First-principles data

SevenNet-l3i5 (machine-learned potential) run on CuAg5 in Cmmm, +3% biaxial strain in the (001) plane, other dimensions held finished: E(ε) − E(0) = 18.17 meV atom⁻¹, ⟨σ_∥⟩ (tension positive) = 5.239 GPa
HSE06 hybrid DFT run on Au4B in R-3m, rhombohedral finished: calculated band gap E_g = 0.00 eV
PET-MAD-S 1.6 (machine-learned potential) run on simple cubic elemental silicon, +2.25% biaxial strain parallel to (001) finished: atomic volume = 16.3 A^3/atom; vs experimental value: unstrained Si (Fd-3m): volume = 20.02 Å³/atom (diffraction)
r2SCAN+rVV10 run on ScGe2InTe5 in P3m1 finished: density ρ = 6.012 g cm⁻³, average nearest-neighbour interatomic distance = 2.905 Å, lattice parameter a = 4.203 Å, c-axis length = 17.03 Å, average distance from the In site to its 6 nearest neighbors = 3.017 Å
PET-MAD-S 1.6 (machine-learned potential) run on Hf3Pd2Pb3 in P-62m, hexagonal finished: E_form = -0.30 eV per atom
HSE06 hybrid DFT run on Ga2B2N3As in P3m1, trigonal, at 6 GPa finished: calculated band gap E_g = 0.00 eV
r2SCAN meta-GGA run on TiNiZn5 in P4/mmm, tetragonal finished: lattice parameter a = 4.082 Å, c-axis length = 6.104 Å, density ρ = 7.078 g cm⁻³, average nearest-neighbour interatomic distance = 2.496 Å, shortest Zn–neighbor distance in the first coordination shell = 2.417 Å, maximum distance from Zn to its first-shell neighbors = 2.886 Å
r2SCAN+D3(BJ) run on ScPS4 in P-1, -1.5% biaxial strain in the (001) plane finished: maximum distance from P to its first-shell neighbors = 2.052 Å, strain component in the direction normal to (001) = 1.121 %
HSE06 hybrid DFT run on LiGaCl4 in I-4 finished: calculated band gap E_g = 6.42 eV
WC run on LaMn2SiGeC in P4mm, tetragonal finished: DOS near E_F (about ±0.2 eV) = 0.803 states/eV per atom, degree of spin polarisation around E_F = 1.52 %, largest atomic spin magnetic moment = 2.252 Bohr magnetons
GW (G0W0@LDA) run on cubic caesium lead bromide in Pm-3m, cubic finished: calculated band gap E_g = 2.45 eV
SevenNet-0 (machine-learned potential) run on V2NbCu3 in P4/mmm, tetragonal finished: C44 = 98.57 GPa, ν_H = 0.375, polycrystalline longitudinal elastic wave velocity v_l = 4.936 km s⁻¹, v_t (polycrystal) = 2.209 km s⁻¹, Debye temperature Θ_D from the average sound velocity = 310.9 K
HSE06+BSE run on K2CuAuC4 in P4/mmm, tetragonal finished: E_b^exc of the direct-exciton ground state = 0.791 eV
r2SCAN meta-GGA run on TiGeO4 in I-4, tetragonal finished: density ρ = 2.490 g cm⁻³, c-axis length = 8.072 Å, average distance from the Ti site to its 4 nearest neighbors = 1.803 Å
HSE06 hybrid DFT run on NaFeS2 in I-42d, tetragonal, at the lattice parameters of AgFeS2 finished: calculated lowest direct band-gap energy E_dir = 2.747 eV, largest atomic spin magnetic moment = 3.691 Bohr magnetons
CHGNet 0.3.0 (machine-learned potential) run on ordered Hf0.5Zr0.5STe, 2D sheet, uniaxial strain ε_yy = +1.5%, y in-plane and ⊥ shortest lattice vector finished: E(ε) − E(0) = 0.565 meV atom⁻¹, uniaxial stress as force per unit width (positive for tension) = 0.282 N/m
vdW-DF2 run on Mg2AgH5 in Cmcm finished: orientationally averaged effective hole mass (harmonic average) = 0.653 m₀
PET-OMAD-S (machine-learned potential) run on indium monobismuthide (InBi) in P-6m2, hexagonal, -1% uniaxial strain parallel to [0001] (remark: doubtful: it relaxed to a cell whose proportions differ from the given one's by over 8%) finished: atomic volume = 28.3 A^3/atom; vs experimental value: unstrained InBi (P4/nmm): volume = 29.88 Å³/atom (diffraction)
AK13 run on SbAlBr6 in C2/m finished: relative permittivity ε_r (electronic contribution, averaged over directions) = 2.835, long-wavelength index of refraction (isotropic average) = 1.684
r2SCAN+rVV10 run on Co3AgAl4 in P3m1 finished: density ρ = 5.970 g cm⁻³, average nearest-neighbour interatomic distance = 2.526 Å, lattice parameter a = 2.740 Å, c-axis length = 16.79 Å, average distance from the Ag site to its 12 nearest neighbors = 2.748 Å
r2SCAN meta-GGA run on K2SrCd2Te4 in C2/m, monoclinic finished: calculated band gap E_g = 1.74 eV
DFT (PBEsol) run on Os4Rh5 in I4/mmm, tetragonal finished: lowest zone-center optical phonon frequency (negative if imaginary) = 121.8 cm-1
DFT (PBEsol) run on Hf4Te5S in C2/m finished: DOS near E_F (about ±0.2 eV) = 0.320 states/eV per atom
DFT (PBEsol) run on Ti4MoRh3 in P4/mmm, tetragonal finished: DOS near E_F (about ±0.2 eV) = 0.882 states/eV per atom